Calculated properties

r2SCAN meta-GGA gives a (150)-oriented surface of rhodium sesquioxide (Rh2O3) in Immm a surface energy γ of 1.35 J m⁻².

r2SCAN meta-GGA gives Sc7N in P6_3/mmc a mass per unit volume of 3.18 g cm⁻³, an energy above the lowest-energy combination of other phases of 23 meV/atom, an atomisation energy per atom of 4.65 eV atom⁻¹ and a density of states at the Fermi energy of 0.64 per eV per atom.

r2SCAN meta-GGA gives FrDy2AlO5 in P-6m2 a mass per unit volume of 8.09 g cm⁻³ and an energy above the lowest-energy combination of other phases of 245 meV/atom.

r2SCAN+rVV10 predicts that InNbTe3 in Pnma has a ΔHf of -0.35 eV atom⁻¹.

r2SCAN meta-GGA predicts that the (11-20) surface of BeS in P63mc has a surface energy γ of 0.67 J m⁻².

r2SCAN meta-GGA gives Cr2Nb5O4 in I4/mmm a net magnetic moment μ of 0.07 Bohr magnetons per atom.

HSE06 hybrid DFT predicts that CaIrO4 in Pbcn has a calculated electronic band gap of 2.02 eV.

r2SCAN meta-GGA gives the (112) surface of Fe3Ni in P4/mmm a vacuum work function of 4.23 eV.

r2SCAN+U predicts that V5MoO12 in I41md has an average volume per atom of 10.1 Å³ per atom.

r2SCAN+rVV10 predicts that CuPdTe3 in P4/nmm has an average volume per atom of 23.9 Å³ per atom.

r2SCAN+rVV10 predicts that NiSi2Se5F in Pc has a net magnetic moment μ of 0.00 Bohr magnetons per atom.

r2SCAN+U gives LiMnF4 in P2_1/c a current spin polarization along the optimal direction of 0.00 %, a largest altermagnetic splitting between spin-up and spin-down bands of 0.00 eV, a mean altermagnetic band splitting of 0.000 eV and a stabilization energy of the best altermagnetic state over the best non-altermagnetic state of -2.1 meV per magnetic atom.

r2SCAN meta-GGA gives KCo4O8 in I4/m (remark: the magnetic order is undecided) a net magnetic moment μ of 0.00 Bohr magnetons per atom.

r2SCAN+rVV10 gives ScVAsSe2 in R3m an average volume per atom of 21.1 Å³ per atom.

PBEsol+DMFT at 600 K gives Ac2MoO5 in Pnma (double counting: following, bands: pbesol, kelvin: 600) a magnetic-ion share of the DOS at whichever edge of that gap has the smaller share of 66 %.

r2SCAN meta-GGA predicts that Mn6Sn in C2/m has a compression modulus of 77 GPa.

r2SCAN meta-GGA predicts that a (210)-oriented surface of NaHgAs in Pnma has a vacuum work function of 4.35 eV.

r2SCAN meta-GGA gives cristobalite-like boron orthophosphate a compression modulus of 64 GPa. Experiment gives it a bulk modulus of 56 GPa (powder, high-pressure X-ray diffraction).

r2SCAN+rVV10 gives La2ZnRhSe6 in P1 (NM calculation) a ΔHf of -1.39 eV atom⁻¹.

HSE06 hybrid DFT gives V3O4 in I4_1/amd a net magnetic moment μ of 0.00 Bohr magnetons per atom.

r2SCAN+DMFT at 600 K with a fixed double counting gives Ti5Fe3Rh5Sn5 in I-4m2 (double counting: fixed, bands: r2scan, kelvin: 600) a smaller of the magnetic-ion shares of the valence and conduction band edge states in DMFT, taken as 0 when no gap exists or a wide band sets it of 0.00 %.

r2SCAN+U predicts that GdLuY2RuBr5 in P1 has a mass per unit volume of 5.67 g cm⁻³ and an energy above the lowest-energy combination of other phases of 23 meV/atom.

HSE06 hybrid DFT predicts that V9Si8O23F4 in P-1 has a calculated electronic band gap of 3.53 eV.

r2SCAN+U+rVV10 gives Ca3Cu8O11 in Ama2 a largest local moment of 0.60 μ_B, a Js of 0.00 T and a FM stabilisation energy against the most favourable competing order of -50 meV per magnetic atom.